First-principles data

PET-OMat-S (machine-learned potential) run on intermetallic Fe₂CoCu (Pmmm) (remark: without LO-TO splitting) finished: highest optical phonon frequency at Γ = 279 cm-1
PBE+rVV10L run on baddeleyite (ZrO₂) finished: calculated direct gap Eg,dir = 3.639 eV; vs experiment: smallest direct gap = 5.3 eV (monoclinic, electron energy loss spectroscopy)
PBEsol run on rubidium calcium hydride Rb₂CaH₄ (I4/mmm) (remark: without LO-TO splitting) finished: highest optical phonon frequency at Γ = 1177 cm-1
PET-OMat-S (machine-learned potential) run on In6AlSb5As2 (R3m) (remark: without LO-TO splitting) finished: highest optical phonon frequency at Γ = 333 cm-1